DFT results

VSiO3(001) surface in #15, 7.4-Å-thick slab by HSE03 (remark: not the ground state; doubtful: the gap is so narrow that the bands may be crossed or inverted) => computed band gap 0.1 eV
CaCl2(101) surface in #136, 10.4-Å-thick slab by HSE06 => computed band gap 6.3 eV; vs measured: bulk CaCl2 (Pnnm): band gap 10.5 eV (single crystal, XPS and quantum yield)
HgBi2(10-10) surface in #164, 11.7-Å-thick slab by HSE06 => computed band gap 0.0 eV
Heusler MgNi2In in Fm-3m, (110) surface, 4.3 Å film by PBEsol => computed band gap 0.0 eV
Zr2AgAl2(100) surface in #127, 6.6-Å-thick slab by HISS => computed band gap 0.0 eV
MnSn(10-11) surface in #191, 4.2-Å-thick slab by HSE06 => computed band gap 0.0 eV
CdZnSe2 in R3m, (11-20) surface, 4.1 Å film by r2SCAN => computed band gap 2.5 eV; vs measured: bulk CdZnSe2 (alloy, F-43m): band gap 2.1 eV (experimental value quoted from Adachi's 2009 compilation)
alpha-ZrNI by DD-r2SCANH => computed band gap 2.6 eV
Ti7Rh in Immm, (100) surface, 6.1 Å film by vdW-DF3-opt2 => computed band gap 0.0 eV
LiTl2GaF6(11-20) surface in #164, 5.9-Å-thick slab by HSEsol => computed band gap 5.9 eV
CrB-type MnB by PBEsol => computed band gap 0.0 eV; vs measured: MnB (Pnma): band gap 0 eV (a metal, no gap)
TaVB4(11-20) surface in #191, 7.6-Å-thick slab by PBEsol => computed band gap 0.0 eV
Pd2AsTe(010) surface in #14, 16.1-Å-thick slab by r2SCAN => computed band gap 0.0 eV
Mg2GaAl2InO8 in #8 by RS-DDH => computed band gap 5.3 eV
Y6Rh5Cu in #65 by PBEsol => computed band gap 0.0 eV
Pb4Mg2Ge2SeS7 in Fmm2 by MN15 => computed band gap 1.9 eV